{"formula": "NaNCO", "sg": "R3m, #160", "observed": "volume 13.93 Å³/atom (diffraction)", "xc": "PET-OMAD-S (machine-learned potential)", "V/N [A^3/atom]": 14.3}
{"formula": "Cr2B", "sg": "I4/mcm", "xc": "PET-OMAD-S (machine-learned potential)", "Hill shear modulus [GPa]": 171.1, "aggregate Young's modulus Y (VRH) [GPa]": 422.8, "elastic tensor component C11 [GPa]": 477.2, "elastic tensor component C12 [GPa]": 140.4, "elastic tensor component C13 [GPa]": 183.0, "elastic tensor component C33 [GPa]": 432.6}
{"formula": "CaCu2", "sg": "I4/mmm", "xc": "DFT-PBEsol", "remark": "without LO-TO splitting", "maximum zone-center phonon frequency (no LO-TO splitting) [1/cm]": 218}
{"formula": "rock salt LiF", "case": "pressure: 3 GPa", "xc": "GLLB-SC", "CBM effective mass [m₀]": 0.92}
{"formula": "Ru2AlSi", "sg": "P4/mmm, #123", "case": "1/1 superlattice", "xc": "DFT-r2SCAN", "formation energy from the elements [eV atom⁻¹]": -0.77}
{"formula": "hexagonal close-packed Zn", "observed": "volume 15.21 Å³/atom (diffraction)", "xc": "MS2", "V/N [A^3/atom]": 14.1}
{"formula": "Cu2CdGeTe4", "sg": "I-42m, #121", "observed": "density 6.12 g/cm³ (stannite, 300 K, X-ray), a = 6.121, c = 11.913 Å (stannite, 300 K)", "xc": "DFT-r2SCAN", "crystal density [g cm⁻³]": 5.955, "mean distance to the closest neighbouring atom [Å]": 2.614, "cell length a [Å]": 6.182, "unit-cell edge length c [Å]": 12.00, "mean distance between the germanium site and the 4 closest atoms [Å]": 2.640}
{"formula": "wurtzite HgS", "observed": "HgS (P3121): highest zone-centre phonon 342 cm⁻¹ (Raman and infrared spectroscopy)", "xc": "DFT-PBEsol", "remark": "without LO-TO splitting", "maximum zone-center phonon frequency (no LO-TO splitting) [1/cm]": 284}
{"formula": "CaAs2O6", "sg": "P-31m", "xc": "PET-OMAD-S (machine-learned potential)", "direction-averaged lattice contribution to the thermal conductivity at 300 K [W/(m·K)]": 13.27, "lattice thermal conductivity perpendicular to the c axis at 300 K [W/(m·K)]": 16.95, "c-axis κ_lat at 300 K [W/(m·K)]": 5.930, "directionally averaged lattice thermal conductivity at 300 K without isotope scattering [W/(m·K)]": 13.36}
{"formula": "Li2Sn", "sg": "P63/mmc", "xc": "DFT-PBEsol", "V/N [A^3/atom]": 18.2}
{"formula": "hcp Y", "observed": "volume 33.01 Å³/atom (diffraction)", "xc": "CHGNet 0.3.0 (machine-learned potential)", "V/N [A^3/atom]": 32.9}
{"formula": "CaMg2Sb2", "sg": "P-3m1, #164", "xc": "GW (G₀W₀@PBE)", "computed lowest direct bandgap [eV]": 2.013}
{"formula": "Mg2TiSnO6", "sg": "R3, #146", "xc": "DFT-PBE", "CBM effective mass [m₀]": 0.80}
{"formula": "Sc2AlN3", "sg": "P-3m1, #164", "case": "(10-10) plane strained biaxially by +1%", "xc": "DFT-PBEsol", "unit-cell edge length c [Å]": 7.560, "crystal density [g cm⁻³]": 4.234, "mean distance to the closest neighbouring atom [Å]": 2.147, "minimum first-shell coordination distance d_min of Sc [Å]": 2.206, "largest Sc–ligand distance in the first coordination shell [Å]": 2.224, "strain component in the direction normal to (10-10) [%]": -0.518}
{"formula": "B1 NaBr", "observed": "a = 5.96 Å (rock-salt (B1), 298 K), density 3.202 g/cm³ (B1)", "xc": "DFT-PBEsol", "cell length a [Å]": 5.931, "crystal density [g cm⁻³]": 3.276, "mean distance to the closest neighbouring atom [Å]": 2.965}
{"formula": "LiGa", "sg": "Fd-3m", "xc": "optB86b-vdW", "aggregate compressional wave velocity VP [km/s]": 4.356, "shear sound speed (polycrystalline) [km/s]": 2.552, "Debye temperature from elastic constants [K]": 341.7}
{"formula": "RuIr", "sg": "P4/mmm, #123", "xc": "MACE-MPA-0 (machine-learned potential)", "elastic tensor component C44 [GPa]": 293.7, "Hill-averaged Poisson ratio": 0.238, "aggregate compressional wave velocity VP [km/s]": 6.496, "shear sound speed (polycrystalline) [km/s]": 3.811, "Debye temperature from elastic constants [K]": 519.4}
{"formula": "CoTi3", "sg": "P4/mmm, #123", "xc": "DFT-PBEsol", "aggregate compressional wave velocity VP [km/s]": 6.136, "shear sound speed (polycrystalline) [km/s]": 3.112, "Debye temperature from elastic constants [K]": 426.8}
{"formula": "NbSiAs", "sg": "P4/nmm, #129", "xc": "DFT-PBEsol", "product of resistivity and electron mean free path along the c direction [10⁻¹⁶ Ω m²]": 61.96}
{"formula": "LaRuGa", "sg": "P4/nmm, #129", "case": "at the lattice parameters of LaRuSi", "xc": "DFT-PBEsol", "product of resistivity and electron mean free path along the c direction [10⁻¹⁶ Ω m²]": 16.30}
{"formula": "TiTaW2", "sg": "P4mm", "xc": "DFT-r2SCAN", "phonon-limited in-plane resistivity ρab at 300 K [uOhm cm]": 18.47, "phonon-induced electrical resistivity in the c direction at 300 K [uOhm cm]": 29.48, "electron-phonon mass enhancement parameter λ": 0.822, "conduction-electron mean free path at 300 K [nm]": 3.522}
{"formula": "MgAl2O4 spinel", "case": "(001) plane strained biaxially by -3%", "observed": "unstrained MgAl2O4 (Fd-3m): thermal conductivity 15 W/(m K) (ceramic); unstrained MgAl2O4 (spinel, Fd-3m): thermal conductivity 15.1 W/(m K) (ceramic), thermal conductivity 14.6 W/(m K) (298 K)", "xc": "PET-OMAD-S+D3(BJ) (machine-learned potential)", "direction-averaged lattice contribution to the thermal conductivity at 300 K [W/(m·K)]": 34.59, "lattice thermal conductivity perpendicular to the c axis at 300 K [W/(m·K)]": 35.20, "c-axis κ_lat at 300 K [W/(m·K)]": 33.38, "directionally averaged lattice thermal conductivity at 300 K without isotope scattering [W/(m·K)]": 35.05}
{"formula": "MgO", "sg": "Fm-3m", "case": "-1% biaxial strain in the (001) plane", "observed": "unstrained MgO (Fm-3m): band gap 7.8 eV (direct)", "xc": "GLLB-SC", "computed lowest direct bandgap [eV]": 8.342}
{"formula": "zinc blende AlAs", "case": "(111) plane strained biaxially by -2%", "xc": "MS2", "reciprocal of the direction-averaged inverse hole effective mass [m₀]": 0.294, "E_strained − E_unstrained [meV per atom]": 10.45, "mean in-plane stress σ∥ (positive = tensile) [GPa]": -3.681}
{"formula": "TiTaRhAl", "sg": "P4mm, #99", "xc": "DFT-r2SCAN", "computed bandgap [eV]": 0.00}
{"formula": "rock salt RbBr", "sg": "Fm-3m, #225", "case": "pressure: 1.5 GPa", "observed": "RbBr (Fm-3m) at ambient pressure: bulk modulus 13.8 GPa", "xc": "DFT-PBEsol", "bulk modulus K [GPa]": 21}
{"formula": "rock salt KF", "observed": "Poisson's ratio 0.274 (298 K), longitudinal speed of sound 4.641 km/s (298 K), transverse speed of sound 2.571 km/s (rock salt, 295 K, Hill average of single-crystal constants, ultrasonic pulse), Debye temperature 336 K (measured at about half the Debye temperature)", "xc": "DFT-PBE", "Hill-averaged Poisson ratio": 0.260, "aggregate compressional wave velocity VP [km/s]": 4.607, "shear sound speed (polycrystalline) [km/s]": 2.625, "Debye temperature from elastic constants [K]": 320.7}
{"formula": "rock salt ZrC", "case": "pressure: 6 GPa", "observed": "ZrC (Fm-3m) at ambient pressure: resistivity 42 μΩ cm (298 K)", "xc": "DFT-r2SCAN", "electrical resistivity at 300 K [uOhm cm]": 16.3}
{"formula": "V2WCN2", "sg": "P3m1, #156", "xc": "DFT-PBEsol", "bulk modulus K [GPa]": 364}
{"formula": "OsO2", "sg": "P4_2/mnm, #136", "case": "pressure: 2.5 GPa", "xc": "PET-OMAD-S (machine-learned potential)", "bulk modulus K [GPa]": 299}
{"formula": "3C-GaP", "case": "(001) plane strained biaxially by +1%", "observed": "unstrained GaP (F-43m): hole mass 0.6 m_e (weighted average)", "xc": "DFT (LDA)", "reciprocal of the direction-averaged inverse hole effective mass [m₀]": 0.189, "E_strained − E_unstrained [meV per atom]": 1.782, "mean in-plane stress σ∥ (positive = tensile) [GPa]": 1.419}
{"formula": "SrHgO2", "sg": "R-3m", "xc": "DFT (LDA)", "computed bandgap [eV]": 2.51}